Formula, Symmetry, Case, Method, Cell volume per atom [Å³ per atom], experiment
InSb, Immm, -1.5% biaxial strain in the (100) plane, DFT-PBE, 28.0, unstrained InSb (F-43m): volume 33.98 Å³/atom (diffraction)
HfZr₂TiO₈, Amm2, at 8 GPa, DFT-PBE, 10.7, -
GaAl₂N₃, P3m1, -, DFT-PBE, 11.0, -
β-GaSe, -, -2.25% biaxial strain in the (0001) plane, PBE+D3(BJ), 23.8, unstrained GaSe (P63/mmc): volume 24.13 Å³/atom (diffraction)